Formula & Space group & Method & Remark & Computed band gap [eV] & observed \\
\hline
NiAs-type zirconium monotelluride & - & r2SCAN+rVV10 & - & 0.00 & - \\
orthorhombic Be2MgTe3 & Cmc21 & r2SCAN+rVV10 & - & 2.80 & - \\
Rb2Se2S & Cmc21 & HSE06 hybrid DFT & - & 1.86 & - \\
trigonal SnInS3 & P-31m & G0W0 with spin-orbit coupling & - & 1.20 & - \\
rhombohedral In2Ni3Se2 & R-3m & GGA-PBEsol & - & 0.00 & - \\
Bi11AsF36 & C2 & r2SCAN0 & - & 7.48 & - \\
BaFeF5 & P212121 & HSE06 hybrid DFT & - & 5.08 & - \\
orthorhombic La3SbTe2 & Immm & r2SCAN+rVV10 & - & 0.00 & - \\
Ti7TcO8(SO4)8 & P1 & HSE06 hybrid DFT & - & 3.05 & - \\
YRe2 & P63/mmc & r2SCAN+rVV10 & - & 0.00 & band gap 0 eV (C14, a metal, no gap) \\
hexagonal GaNi2Pu & P63/mmc & r2SCAN meta-GGA & - & 0.00 & - \\
monoclinic rubidium dititanate (Rb2Ti2O5) & C2/m & HSE06 hybrid DFT & - & 5.26 & - \\
triclinic SnHf3O8 & P-1 & HSEsol & - & 5.06 & - \\
Nd2ZnSi3 & P6/mmm & r2SCAN meta-GGA & 4f levels left out & 0.00 & - \\
orthorhombic barium metaniobate (BaNb2O6) & Pmma & HSE06 hybrid DFT & - & 3.27 & BaNb2O6 (C2221): band gap 3.84 eV (powder, diffuse reflectance) \\
TlPO4 & Cmcm & r2SCAN+rVV10 & - & 1.46 & - \\
ZrMoAl6 & P4/mmm & r2SCAN+rVV10 & - & 0.00 & - \\
triclinic WNa4O5 & P-1 & an optimally tuned hybrid with spin-orbit coupling & - & 6.10 & - \\
orthorhombic indium monosulfide & - & HSE06 hybrid DFT & - & 1.88 & band gap 1.9 eV (single crystal, 300 K, optical measurements) \\
monoclinic arsenic(III) oxide (As2O3) & P21 & HSE06 hybrid DFT & - & 4.31 & As2O3 (phase not stated): band gap 4.0 eV \\
ilmenite-type zinc metagermanate & R-3 & HSE06 hybrid DFT & - & 4.45 & - \\
monoclinic Al16Ga8In7CuO48 & C2 & HSE06 hybrid DFT & - & 1.52 & - \\
monoclinic Al2Zn3Te6 & C2 & HSE06 hybrid DFT & - & 2.27 & - \\
orthorhombic CuPSe & Pnma & GGA-PBEsol & - & 0.00 & - \\